compound  space group  system  method  remark  result  measured
PtSnO₄  C2/m, #12  nanosheet, 1 monolayer  sX-LDA  -  valence band maximum below the vacuum level 9.24 eV  -
Ta₂ScYO₈  C2, #5  oxygen-site phosphorus (site 4 of 4), 1-in-16 replacement  MACE-MPA-0+D3(BJ) (machine-learned potential)  -  energy of substitution 7.18 eV  -
ZnO (zinc oxide)  R3m, #160  (11-20) slab, film thickness 8.1 Å  r2SCAN+D3(BJ)-ATM  -  electron affinity (EA) 4.41 eV  ZnO (P63mc): electron affinity = 4.38 eV ((11-20) face)
MgAg3In3  R-3  -  r2SCAN+SOC  doubtful: it includes the strain energy of another functional's geometry  formation energy per atom -0.09 eV atom⁻¹  -
Sn₂BeMgAs₄ (100)  I-4, #82  film thickness 5.8 Å  r2SCAN  -  valence band maximum below the vacuum level 4.91 eV  -
Ti2NbSn  P4/mmm  neutral Sn vacancy, 32-atom cell, from the pure elements  r2SCAN  -  energy of formation 4.16 eV  -
TaRh  P2/m  -  PET-MAD-S 1.6 (machine-learned potential)  -  formation energy per atom -0.47 eV atom⁻¹  -
NiSr₂Ge  R3m, #160  germanium-site silicon, 1-in-7 replacement  r2SCAN  -  energy of substitution 0.14 eV  -
orthorhombic AgCNS  -  silver-site molybdenum, 1-in-8 replacement  PBEsol  -  total magnetization of the cell 3 μ_B; largest local spin magnetic moment μ_spin 1.283 μ_B  -
ZrHf₄Se₈Te₂  Cm, #8  nanosheet, 2 monolayers  HSE03  doubtful: this k-mesh is coarse for a metal  electron affinity (EA) 4.95 eV  -
BiY₂O₂  I4/mmm, #139  bismuth-site hafnium, 1-in-5 replacement  PBEsol  -  D(E) averaged from about 0.4 eV below to about 0.4 eV above EF 0.267 states/eV per atom  -
CdSb₂O₆  P-31m, #162  neutral vacant antimony site, 27-atom host supercell, chemical potentials taken from the elemental phases  PBEsol  -  energy of formation 12.78 eV  -
SrAg2GaS4  -  (100) film, about 10 Å thick (on the ordered crystal's own axes), with Se for the outermost S  r2SCAN  -  work function 6.17 eV  -
VTeI  P2₁/m, #11  nanosheet, 1 monolayer  rev-vdW-DF2  -  largest local spin magnetic moment μ_spin 1.975 μ_B  -
Zn₄Cd₄Te₃S₅  Cm, #8  -  PBEsol  -  formation energy per atom -0.53 eV atom⁻¹  -
As₄Te₃  C2/m, #12  -  SG4  -  cell volume per atom 24.4 Å³/atom  -